Simulation summary

Calculations on ZrURb2O6 (P4mm, no. 99) with DFT-r2SCAN (remark: without LO-TO splitting) yield a top optical phonon of 766 cm-1. Experiment gives Na3PS4 (P-421c) a highest zone-centre phonon of 570 cm⁻¹ (powder, 100 K, Raman). With r²SCAN+rVV10, we obtain for tetragonal sodium tetrathiophosphate (remark: without LO-TO splitting) a top optical phonon of 561 cm-1. Calculations on Cd2Hg2MgTe5 (I-4m2, no. 119) with DFT-r2SCAN (remark: without LO-TO splitting) yield a top optical phonon of 264 cm-1. Calculations on NaIn2AlTe4 (I222) with r²SCAN+rVV10 (remark: without LO-TO splitting) yield a top optical phonon of 304 cm-1.